DFT results

According to r2SCAN meta-GGA, InAlBSb3 in Cm, no. 8 (remark: without LO-TO splitting) has a maximum zone-center phonon frequency (no LO-TO splitting) of 536 cm^-1.
At the DFT (PBEsol) level, GaAl2B2Sb5 in R3m (-1.5% uniaxial strain along [0001], other dimensions held) (remark: without LO-TO splitting) shows a maximum zone-center phonon frequency (no LO-TO splitting) of 579 cm^-1.
At the r2SCAN meta-GGA level, zinc telluride in P63mc, no. 186 (remark: without LO-TO splitting) shows a maximum zone-center phonon frequency (no LO-TO splitting) of 203 cm^-1. In the lab, ZnTe (zinc blende, F-43m) shows a highest zone-centre phonon of 177 cm⁻¹ (single crystal, 300 K, off-resonance Raman).
According to rVV10, BiPSe2I2 in Pm, no. 6 (remark: without LO-TO splitting) has a maximum zone-center phonon frequency (no LO-TO splitting) of 294 cm^-1.
According to r2SCAN meta-GGA, Pd5In in R32 (remark: without LO-TO splitting) has a maximum zone-center phonon frequency (no LO-TO splitting) of 202 cm^-1.
At the DFT (PBEsol) level, platinum(II) sulfide in P42/mmc, no. 131 (-2.4% biaxial strain in the (110) plane) (remark: without LO-TO splitting) shows a maximum zone-center phonon frequency (no LO-TO splitting) of 491 cm^-1.
According to DFT (PBEsol), SrSn2Ge2 in P-3m1, no. 164 (remark: without LO-TO splitting) has a maximum zone-center phonon frequency (no LO-TO splitting) of 173 cm^-1.
According to r2SCAN meta-GGA, Sc3In3HfSe8 in R-3m, no. 166 (remark: without LO-TO splitting) has a maximum zone-center phonon frequency (no LO-TO splitting) of 267 cm^-1.